Simulation summary

crystal	space group	system	theory	remark	result	observed
LaRhPdSbAs	-	thin (100)-oriented layer, about 9 Å thick (on the ordered crystal's own axes), with Cu for the outermost Rh	HSE06	-	density of states within about 0.2 eV of the Fermi energy 0.300 states/eV per atom	-
intermetallic Sc3VIr12	Im-3m, No. 229	-	PET-OMat-S (machine-learned potential)	-	bulk modulus 232 GPa	-
ZrTi3W2Si4	Amm2	-	PBEsol	-	bulk modulus 189 GPa	-
cubic perovskite SrFeO3	-	-	r²SCAN	-	density of states within about 0.4 eV of the Fermi energy 0.165 states/eV per atom; spin polarization around the Fermi energy 11.20 %; highest spin moment of any atom 3.291 μB	ordered moment 2.96 μB (for Fe, at 2 K, by neutron diffraction, on a single crystal)
intermetallic ZrAuZn2	F-43m, No. 216	point defect Al(Zn) (next to 4 Au and 4 Zn), 1 in 16	r²SCAN	-	unit cell dimension a 6.477 Å; mean distance between the dopant and its 8 nearest neighbours 2.802 Å; change in cell volume per atom 0.341 %	-
Co2PtNi3	C2/m	neutral Pt-on-Co antisite (next to 6 Co and 6 Ni), 36-atom cell, from the pure elements	MACE-MPA-0 (machine-learned potential)	-	E_form -0.32 eV	-
Sc2Ir5P2	P4/mmm	neutral Ir vacancy (12-fold site), 36-atom cell	PBEsol	-	density of states within about 0.4 eV of the Fermi energy 0.409 states/eV per atom	-
tin germanide (SnGe13)	P1, No. 1	neutral point defect Ge(i), 28-atom cell, Sn-rich	HSE06	doubtful: it includes the strain energy of another functional's geometry	E_form 4.02 eV	-
iridium manganese telluride (Ir2MnTe6)	C2/m, No. 12	(0 1 0) surface, 5.9 Å film	r²SCAN	-	density of states within about 0.2 eV of the Fermi energy 0.364 states/eV per atom; spin polarization around the Fermi energy 16.90 %; highest spin moment of any atom 4.178 μB	-
Ti3Pt2PdZnIn2	Amm2, No. 38	-	HSE06	-	density of states within about 0.4 eV of the Fermi energy 0.506 states/eV per atom	-
zirconium germanide (ZrGe)	Cmcm, No. 63	(0 1 0) surface, 15.1 Å film	GAM	doubtful: it includes the strain energy of another functional's geometry	surface energy γ 1.79 J/m2	-
yttrium selenide (Y2Se3)	Fddd, No. 70	(0 0 1) surface, 18.1 Å film	HSE06	-	ionization potential 5.72 eV	-
K2PbSeTe	P21/m, No. 11	-	evGW0@PBEsol	-	computed bandgap energy 1.99 eV	-
Fe4Si5Ge3	C2, No. 5	-	optPBE-vdW	-	formation enthalpy -0.05 eV/atom	-
intermetallic PtPdIn (0 1 0) surface	C2/m, No. 12	4.1 Å film	BLYP	doubtful: it includes the strain energy of another functional's geometry	surface energy γ 0.78 J/m2	-
scandium indium carbide (Sc2InC)	R-3m, No. 166	point defect Zn(In), 1 in 7	PBEsol	-	density of states within about 0.4 eV of the Fermi energy 0.571 states/eV per atom	-
intermetallic TaPd2 (0 0 1) surface	I4/mmm, No. 139	8.4 Å film	optB88-vdW	-	surface energy γ 2.21 J/m2	-
intermetallic Ta2RuCo5	Cmmm, No. 65	point defect W(Ta), 1 in 8	LDA	-	density of states within about 0.4 eV of the Fermi energy 1.113 states/eV per atom	-
K4NaAt5	R-3m	(11-20) surface, 10.0 Å film	PBEsol	-	surface energy γ 0.17 J/m2	-
intermetallic TiNbV	P4/nmm, No. 129	neutral point defect Vac(Nb), 24-atom cell, from the pure elements	HSE06	doubtful: it includes the strain energy of another functional's geometry	E_form 2.43 eV	-
Y2OsNiSi2Ge2	Pm, No. 6	-	r²SCAN	-	avg. distance from Si to its 3 NNs 2.406 Å	-
intermetallic RhCu5 (1 1 0) surface	P4/mmm, No. 123	3.7 Å film	r²SCAN+rVV10	-	density of states within about 0.2 eV of the Fermi energy 0.880 states/eV per atom	-
intermetallic Sc5Ag4Zn (1 0 1) surface	P4/mmm, No. 123	9.9 Å film	r²SCAN+D3(BJ)-ATM	-	surface energy γ 1.70 J/m2	-
lanthanum vanadium nickel phosphide (LaVNiP2)	I-4m2, No. 119	point defect Sr(La), 1 in 5	r²SCAN	-	density of states within about 0.4 eV of the Fermi energy 0.427 states/eV per atom; spin polarization around the Fermi energy 39.23 %; net μ_spin per cell 8.903 μB; highest spin moment of any atom 1.496 μB	-
LiBiF4	I41/a	(101) surface, 9.6 Å film	HSE06	-	surface energy γ 0.47 J/m2	-
lithium thallium chloride (LiTlCl4)	C2/m, No. 12	-	HISS	doubtful	harmonic mean of the directional hole effective masses 1.462 m0	-
Fe4Zn3	-	(001) film, about 10 Å thick ({100} on the underlying cubic axes), with Hg for the outermost Zn	r²SCAN	-	magnetic moment 1.55 μ_B/atom	-
intermetallic Ir2ZnAl	-	thin (110)-oriented layer, about 13 Å thick, with Sc for the outermost Ir	PBEsol	-	average distance from each atom to its closest neighbor 2.564 Å; thickness t measured between outermost atomic centres 11.91 Å; shortest interatomic distance between a substituted site and the remainder of the film 2.687 Å	-
intermetallic Au4Ag3In2	C2/m, No. 12	-	PBEsol	-	bulk modulus 127 GPa	-
cadmium strontium calcium oxide (CdSr2Ca2O5)	Cm, No. 8	-	MS0	doubtful: it includes the strain energy of another functional's geometry	formation enthalpy -2.61 eV/atom	-
intermetallic Sc4Ni2ZnGa (10-10) surface	R-3m, No. 166	3.9 Å film	HSE06	-	computed bandgap energy 0.00 eV	-
MgAgCu2	I4/mmm	(100) surface, 9.6 Å film	EAM (force field)	-	surface energy γ 0.91 J/m2	-